compound  space group  case  experiment  theory  remark  calculated Eg [eV]
Mo4S3Te5  Cm  uniaxially strained by -1.2% along [010]  -  optB88-vdW  -  0.5
Si2GeO6  C222  -3% equibiaxial strain in (100)  -  PBEsol  -  4.5
GeZrO4  Pc  -  -  r2SCANh  -  5.1
Ni3O4  Fd-3m  +2% biaxial strain in the (001) plane  -  PBEsol  -  0.0
Zr2Ir  I4/mcm  +1% biaxial strain in the (001) plane, other dimensions held  unstrained Zr2Ir (I4/mcm): band gap 0 eV (a metal, no gap)  LDA  -  0.0
gallium sulfide (GaS)  -  nanosheet, in-plane uniaxial ε = -0.5%, ⊥ shortest lattice translation  -  PBE  -  2.4
NbRuCo intermetallic  Imma  -  -  PBEsol  -  0.0
orthorhombic NaBF4  -  -  -  PBE  -  7.8
TaSbO5  Amm2  -  -  HSE06@PBE  -  3.0
BiSb3S6  -  nanosheet  -  revPBE  -  0.8
Sr2ScNbO6  P4/mmm  -  -  PBEsol  -  0.8
ZrSnS3Se  P3m1  at the lattice parameters of WSnS3Se  -  HSE06  doubtful: the step to a band edge, which was taken from another method's bands, may not hold here  0.4
SiSe2  P3221  -  SiSe2 (phase not stated): band gap 2.4 eV  HSE06  -  2.3
Al2Ga2NP3  R3m  external pressure of 6 GPa  -  PBEsol+D3(BJ)  -  0.0
SnSi4Ge5  Imm2  -  -  vdW-DF-cx  -  0.3
Pb7S4Se3  R-3m  -  -  HSE03  -  0.6